DFT results

Compound; Symmetry; Case; Theory; Remark; Result; observed
In₃GaSe₃S; P3m1, no. 156; Si atom occupying a Ga lattice site (Si_Ga), site fraction 1/4; RPBE+D3; doubtful; computed maximum gap around the Fermi energy 0.313 eV; -
beta-germanium(IV) nitride; -; -; PBEsol0; -; "computed maximum gap around the Fermi energy 3.999 eV; computed ε(lowest unoccupied) − ε(highest occupied) 3.999 eV"; -
GaAl5Sb6; Pm; neutral Al vacancy (site 4 of 5), 24-atom cell; GGA-PBEsol; -; "computed maximum gap around the Fermi energy 0.543 eV; computed ε(lowest unoccupied) − ε(highest occupied) 0.000 eV"; -
chalcopyrite lithium indium telluride; I4̄2d, no. 122; -; PBE0@PBE; -; "computed maximum gap around the Fermi energy 2.790 eV; computed ε(lowest unoccupied) − ε(highest occupied) 2.790 eV"; band gap = 1.46 eV (chalcopyrite)
Ga₄AlAs₄Sb; P1, no. 1; -; HSE06@PBE; -; "computed maximum gap around the Fermi energy 1.141 eV; computed ε(lowest unoccupied) − ε(highest occupied) 1.141 eV"; -
tetragonal YOCl; P4/nmm; -; r2SCAN meta-GGA; -; "computed maximum gap around the Fermi energy 5.608 eV; computed ε(lowest unoccupied) − ε(highest occupied) 5.608 eV"; -
inverse spinel magnesium orthostannate; Imma, no. 74; In atom occupying a Sn lattice site (In_Sn), site fraction 1/4; HSE03; -; "computed maximum gap around the Fermi energy 3.218 eV; computed ε(lowest unoccupied) − ε(highest occupied) 0.334 eV; total spin magnetic moment of the cell 1 Bohr magnetons; maximum local spin moment 0.307 Bohr magnetons"; -
hexagonal zinc(II) selenide; -; +2% biaxial strain in the (0001) plane; GGA-PBEsol; -; "computed maximum gap around the Fermi energy 0.955 eV; computed ε(lowest unoccupied) − ε(highest occupied) 0.955 eV"; unstrained ZnSe (wurtzite, P63mc): band gap = 2.8 eV (300 K, direct)
In5GaP6; P3m1; Sn substituting for In (site 4 of 5), 6.67% Sn; GGA-PBE; -; "computed maximum gap around the Fermi energy 0.234 eV; computed ε(lowest unoccupied) − ε(highest occupied) 0.000 eV"; -
MgSc2S4; Fd-3m; neutral S vacancy, 28-atom cell; PBE0; -; "computed maximum gap around the Fermi energy 1.550 eV; computed ε(lowest unoccupied) − ε(highest occupied) 1.516 eV"; undoped MgSc2S4 (Fd-3m): band gap = 3.0 eV (powder, 300 K, optical)
Ga₂AlPAs₂; Pm, no. 6; -; PBE+D4; -; "computed maximum gap around the Fermi energy 1.118 eV; computed ε(lowest unoccupied) − ε(highest occupied) 1.118 eV"; -
K5CuSb2; R-3m; Sn substituting for Sb, under +1.2% of biaxial strain in the (0001) plane (on the ordered crystal's own axes), 1 in 8; HSE06 hybrid DFT; doubtful; computed maximum gap around the Fermi energy 0.523 eV; -
GeSi2O6; C2; -; HSE06@PBE; -; "computed maximum gap around the Fermi energy 6.695 eV; computed ε(lowest unoccupied) − ε(highest occupied) 6.695 eV"; -
hafnium titanate (HfTiO₄); P2/c, no. 13; -; DFT-LDA; -; "computed maximum gap around the Fermi energy 2.781 eV; computed ε(lowest unoccupied) − ε(highest occupied) 2.781 eV"; HfTiO4 (orthorhombic, Pbcn): optical gap = 3.42 eV (nanostructure, nanocrystalline sputtered film, allowed indirect transition, optical transmission)
cadmium hafnate (CdHfO₃); Cm, no. 8; -; HSEsol; -; "computed maximum gap around the Fermi energy 3.450 eV; computed ε(lowest unoccupied) − ε(highest occupied) 3.450 eV"; -
magnesium orthotellurate (Mg₃TeO₆); R3̄, no. 148; -; HSE06@PBE; -; "computed maximum gap around the Fermi energy 4.879 eV; computed ε(lowest unoccupied) − ε(highest occupied) 4.879 eV"; -
K₂TaNbO₆; P4/mmm, no. 123; N atom occupying an O lattice site (N_O) (next to 2 Ta), site fraction 1/18; GGA-PBEsol; -; "computed maximum gap around the Fermi energy 0.625 eV; computed ε(lowest unoccupied) − ε(highest occupied) 0.000 eV"; undoped KTa0.5Nb0.5O3 (alloy): band gap = 3.6 eV
GaAlO3; R-3; Si substituting for Ga, 12.5% Si; GGA-PBEsol; -; "computed maximum gap around the Fermi energy 3.899 eV; computed ε(lowest unoccupied) − ε(highest occupied) 0.000 eV"; GaAlO3 (alloy, R-3c): band gap = 6.45 eV (film, XPS energy-loss onset)
SnSi₅C₆; P3m1, no. 156; -; PBE+D3(BJ); -; "computed maximum gap around the Fermi energy 0.403 eV; computed ε(lowest unoccupied) − ε(highest occupied) 0.403 eV"; -
Cd3Zn2S3Se2; Cm; neutral Cd vacancy (site 1 of 3), 30-atom cell; GGA-PBEsol; doubtful: the moment doesn't fit the electron count, so bands are partly filled on this k-mesh; "computed maximum gap around the Fermi energy 0.871 eV; computed ε(lowest unoccupied) − ε(highest occupied) 0.000 eV"; -
SrB₄S₇; Pmn2₁, no. 31; As atom occupying a S lattice site (As_S) (site 4 of 4), doped with 3.57% arsenic; HSE06@PBE; doubtful; computed maximum gap around the Fermi energy 1.470 eV; -
zinc-blende AlAs; F-43m; Si substituting for As, 1 in 27; r2SCAN+rVV10; -; "computed maximum gap around the Fermi energy 1.564 eV; computed ε(lowest unoccupied) − ε(highest occupied) 0.000 eV"; undoped AlAs (F-43m): band gap = 2.16 eV
WMoSe₂S₂; P6̄m2, no. 187; neutral W-on-Se antisite defect (W_Se), 24-atom supercell; GGA-PBE; -; "computed maximum gap around the Fermi energy 0.334 eV; computed ε(lowest unoccupied) − ε(highest occupied) 0.000 eV"; WMoSe2S2 (alloy, P63/mmc): optical gap = 1.74 eV (nanostructure, UV-Vis absorbance)
MgZnSiO₄; Imma, no. 74; B atom occupying a Si lattice site (B_Si), site fraction 1/8; GGA-PBEsol; -; "computed maximum gap around the Fermi energy 2.858 eV; computed ε(lowest unoccupied) − ε(highest occupied) 0.000 eV"; -
MnP₂GeSe₆; -; neutral Se-site vacancy (V_Se) in a sheet, 30-atom supercell; HSE06 hybrid DFT; -; "computed maximum gap around the Fermi energy 1.712 eV; computed ε(lowest unoccupied) − ε(highest occupied) 1.712 eV; total spin magnetic moment of the cell 15 Bohr magnetons; maximum local spin moment 4.428 Bohr magnetons"; -
alpha-tellurium dioxide; -; neutral Te-site vacancy (V_Te), 24-atom supercell; HSE06 hybrid DFT; -; "computed maximum gap around the Fermi energy 2.167 eV; computed ε(lowest unoccupied) − ε(highest occupied) 2.167 eV"; undoped TeO2 (P41212): optical gap = 3.5 eV
rock-salt lead sulphide; -; -; HSEsol; -; "computed maximum gap around the Fermi energy 0.846 eV; computed ε(lowest unoccupied) − ε(highest occupied) 0.846 eV"; band gap = 0.41 eV (direct)
MgCdHgSe₃; P3m1, no. 156; neutral Mg-site vacancy (V_Mg), 24-atom supercell; r2SCAN meta-GGA; doubtful: the moment doesn't fit the electron count, so bands are partly filled on this k-mesh; "computed maximum gap around the Fermi energy 0.731 eV; computed ε(lowest unoccupied) − ε(highest occupied) 0.000 eV"; -
GaAlN₂; P3m1, no. 156; neutral Ga-on-Al antisite defect (Ga_Al), biaxial ε_∥ = -2% on (0001), 36 atoms/cell; PBE0@PBE; -; "computed maximum gap around the Fermi energy 4.917 eV; computed ε(lowest unoccupied) − ε(highest occupied) 4.917 eV"; -
GeSi7; Pm; P substituting for Ge, 1 in 4; GGA-PBEsol; -; "computed maximum gap around the Fermi energy 0.223 eV; computed ε(lowest unoccupied) − ε(highest occupied) 0.000 eV"; -
Li₂TaNbO₆; R3, no. 146; neutral Nb-site vacancy (V_Nb), 40-atom supercell; HSE03; -; "computed maximum gap around the Fermi energy 1.526 eV; computed ε(lowest unoccupied) − ε(highest occupied) 0.000 eV; total spin magnetic moment of the cell 5 Bohr magnetons; maximum local spin moment 0.914 Bohr magnetons"; -
SrCaSTe; R3m, no. 160; neutral S-on-Te antisite defect (S_Te), 28-atom supercell; PBE0@PBE; -; "computed maximum gap around the Fermi energy 3.303 eV; computed ε(lowest unoccupied) − ε(highest occupied) 3.303 eV"; -